DFT results

Q: What does PBEsol give for cubic Bi2TiAlO6 in Fm-3m (at p = 6 GPa)?
A: The average volume per atom is 11 Å3/atom.

Task: estimate the SevenNet-0 (machine-learned potential) result for monoclinic Ga2AlBN4 in Pm ((001)-plane biaxial strain: -1%).
Answer: strain energy 2.626 meV/atom and mean in-plane normal stress in the tension-positive convention -4.330 GPa

Q: What does GFN1-xTB (tight binding) give for rhombohedral SnGe2Si2 in R3m ((0001)-plane biaxial strain: -1.2%)?
A: The strain energy is 2.309 meV/atom and the mean in-plane normal stress in the tension-positive convention is -1.275 GPa.

Task: estimate the PBE result for rhombohedral antimony (-3% equibiaxial strain in (10-10), other strain components zero).
Answer: strain energy 16.36 meV/atom and mean in-plane normal stress in the tension-positive convention -2.979 GPa

Q: What does r2SCAN give for orthorhombic InNiAu2Sn2 in Immm?
A: The average volume per atom is 20 Å3/atom.

Task: estimate the PET-OMat-S (machine-learned potential) result for rhombohedral TiWMoC2 in R3m.
Answer: elastic tensor component C44 111.8 GPa, Poisson's ratio ν_H in the Hill approximation 0.284, polycrystalline longitudinal sound velocity 6.274 km s⁻¹, isotropic aggregate V_S 3.448 km s⁻¹ and Θ_D (elastic) 502.2 K

Task: estimate the LDA result for trigonal Pb3SSeTe in P3m1.
Answer: average volume per atom 29 Å3/atom

Q: What does LDA give for orthorhombic In2AlAsSb2 in Imm2 ((001)-plane biaxial strain: -1.5%) (remark: without LO-TO splitting)?
A: The ω_max(Γ) is 329 1/cm.

Q: What does SevenNet-0 (machine-learned potential) give for CuPtAsI in P3m1?
A: The ΔH_f is -0.1 eV per atom.

Task: estimate the PBE result for rhombohedral AlBiFe2O6 in R3 (lattice parameters set to TiBiFe2O6 values).
Answer: maximum local spin moment 4.333 Bohr magnetons

Q: What does MACE-MPA-0 (machine-learned potential) give for orthorhombic Nb2CSi in Pmmn?
A: The lowest zone-center optical phonon frequency (negative if imaginary) is -95.83 1/cm.

Task: estimate the PBEsol result for rhombohedral HfZrCN in R3m ((10-10)-plane biaxial strain: -3.6%).
Answer: mean density of states in a window of roughly ±0.2 eV centred on E_F 0.240 states/eV per atom, mean Fermi speed 8.573 10⁵ m/s, strain energy 59.13 meV/atom and mean in-plane normal stress in the tension-positive convention -22.83 GPa

Task: estimate the PBEsol result for rhombohedral Li2Sr6SbAsO12 in R-3.
Answer: directionally averaged hole effective mass (harmonic mean) 2.066 mₑ

Task: estimate the rSCAN result for monoclinic Si2GeSn in Cm.
Answer: theoretical E_g 0.0 eV

Q: What does PBE give for SnGeSiN4 in Pm (+4.5% biaxial strain in the (100) plane)?
A: The average volume per atom is 14 Å3/atom.

Q: What does PBEsol give for rhombohedral Zr2VWMn4 in R-3m?
A: The mean density of states in a window of roughly ±0.2 eV centred on E_F is 0.627 states/eV per atom.

Q: What does PBE give for cubic V2Co21C6 in Fm-3m?
A: The maximum local spin moment is 1.590 Bohr magnetons.

Task: estimate the Tersoff (force field) result for Ge in Ia-3.
Answer: average volume per atom 21 Å3/atom
Experiment gives Ge (Fd-3m) a volume of 22.64 Å³/atom (298 K, diffraction).

Task: estimate the r2SCAN result for tetragonal ZrCrN2 in P4/mmm ((001)-plane biaxial strain: +2.25%).
Answer: net spin moment 0.8 Bohr magnetons per atom

Q: What does SevenNet-l3i5 (machine-learned potential) give for hexagonal Al3V3N8 in P-6?
A: The ΔH_f is -0.9 eV per atom.

Q: What does r2SCAN give for orthorhombic BaMn4O9 in Pmmn?
A: The net spin moment is 0.9 Bohr magnetons per atom.

Q: What does PBE+D3(BJ) give for trigonal W4Se5Te3 in P3m1 (uniaxial [1-100] strain of -1.5%)?
A: The theoretical E_g is 0.6 eV.

Task: estimate the PET-MAD-S 1.6 (machine-learned potential) result for monoclinic ZrWGe4 in P2.
Answer: lowest zone-center optical phonon frequency (negative if imaginary) 86.56 1/cm

Q: What does TPSS give for Ag3Bi2PS6 in P-3m1 (remark: doubtful: it includes the strain energy of another functional's geometry)?
A: The ΔH_f is -0.1 eV per atom.

Task: estimate the PBE result for CuAu-ordered Ga2SbAs in P-4m2.
Answer: average volume per atom 27 Å3/atom

Task: estimate the LDA result for Ga4Al3As7 in R3m (remark: doubtful: it includes the strain energy of another functional's geometry).
Answer: ΔH_f -0.4 eV per atom

Q: What does GW (G₀W₀@PBEsol) give for orthorhombic titanium orthosilicate in Cmmm?
A: The theoretical smallest valence-to-conduction band gap at the same k-point is 2.851 eV.

Task: estimate the LDA result for tetragonal GaVS2Se2 in P-4m2 (-4.5% equibiaxial strain in (001), other strain components zero).
Answer: mean density of states in a window of roughly ±0.2 eV centred on E_F 0.467 states/eV per atom, spin polarization around the Fermi energy 57.25 % and maximum local spin moment 1.205 Bohr magnetons

Task: estimate the SCAN result for tetragonal CrZrHfN3 in I4mm (lattice parameters set to CrTiHfN3 values).
Answer: mean density of states in a window of roughly ±0.2 eV centred on E_F 0.282 states/eV per atom, spin polarization around the Fermi energy -16.70 % and maximum local spin moment 2.232 Bohr magnetons

Q: What does LDA give for rhombohedral Y2Sc5N7 in R-3m?
A: The mean density of states in a window of roughly ±0.4 eV centred on E_F is 0.048 states/eV per atom.

Q: What does GFN1-xTB (tight binding) give for trigonal Cu4Cl3Br in P3m1?
A: The lowest zone-center optical phonon frequency (negative if imaginary) is 32.69 1/cm.

Task: estimate the PBEsol result for ScBAl2N4 in P-42m.
Answer: ρ 3.422 g/cc, average distance from each atom to its closest neighbor 1.768 angstrom, lattice constant a 4.393 angstrom, c-axis lattice parameter 4.168 angstrom and average B-site bond length (4 nearest neighbors) 1.657 angstrom